Computed values

| Crystal | Space group | Case | Method | Remark | Result | measured |
|---|---|---|---|---|---|---|
| 3R-molybdenum ditelluride | R3m | - | LDA | - | average electron effective mass 0.47 mₑ | - |
| Fe2CoNi | P4/mmm | - | rev-vdW-DF2 | - | total density of states (TDOS) at EF 1.130 states/eV per atom; ⟨vF⟩ 2.953 10⁵ m/s; spin polarisation in the vicinity of the Fermi level -35.14 %; maximum atom-resolved spin moment 2.479 μB | - |
| NaAg4Br5 | C2/m | +2.4% biaxial strain parallel to (001), zero out-of-plane strain | PBE | - | average electron effective mass 0.23 mₑ | - |
| PbSnCl4 | R-3m | - | rev-vdW-DF2 | - | K0 19 GPa | - |
| ThBi2 | P4/nmm | at 4 GPa | r²SCAN+SOC | - | cell volume per atom 30.5 Å^3/atom | ThBi2 (P4/nmm) at ambient pressure: volume 31.27 Å³/atom (diffraction) |
| NbAs | Fm-3m | - | SCAN | - | computed band-gap energy 0.00 eV | NbAs (I41md): band gap 0 eV (a metal, no gap) |
| scandium niobate (ScNbO4) | P-4m2 | at 3 GPa | PBEsol | - | cell length a 3.468 Å; unit-cell edge length c 5.117 Å; D_calc 5.446 g/cm^3; mean nearest-neighbour distance 2.003 Å; min. O–1NN distance 1.966 Å; d_max from O to its first coordination shell 2.039 Å | - |
| PbSi3C2Ge2 | P3m1 | at 6 GPa | GFN1-xTB (tight binding) | doubtful: the k-mesh, or the interpolation on it, may be too coarse | average DOS within approximately ±0.2 eV of the Fermi level 0.201 states/eV per atom | - |
| ZrSnS4 | P2/m | - | PBE+D3(BJ) | - | heat of formation -1.03 eV atom⁻¹ | - |
| WAsF | P-6m2 | at the lattice parameters of WPF | LDA (VWN) | - | average DOS within approximately ±0.2 eV of the Fermi level 0.854 states/eV per atom | - |
| SnPt2S6 | P-31m | under biaxial strain of +2% in the (0001) plane | PBE+D3(BJ) | without LO-TO splitting | highest phonon wavenumber at q = 0 (without LO–TO splitting) 323 cm-1 | - |
| MnZn | Pm-3m | - | LDA | not the ground state | maximum atom-resolved spin moment 2.765 μB | Mn0.50Zn0.50 (alloy, β1, CsCl type, Pm-3m): ordered moment 3.4 μB (for Mn, canted, total Mn moment, neutron diffraction) |
| La2CuVO6 | P4/mmm | - | PBEsol | - | heat of formation -2.57 eV atom⁻¹ | - |
| W4Se7Te | P3m1 | +3% biaxial strain in the (0001) plane | PBE+D3(BJ) | - | cell length a 3.406 Å; unit-cell edge length c 25.53 Å; D_calc 9.166 g/cm^3; mean nearest-neighbour distance 2.573 Å; min. Te–1NN distance 2.718 Å; d_max from Te to its first coordination shell 2.718 Å | - |
| Ca2SeTe | R3m | - | SCAN | - | computed band-gap energy 2.97 eV | - |
| carbon (C) | P43212 | - | HSE06@PBE | - | computed band-gap energy 6.25 eV | C (diamond, Fd-3m): band gap 5.5 eV (298 K) |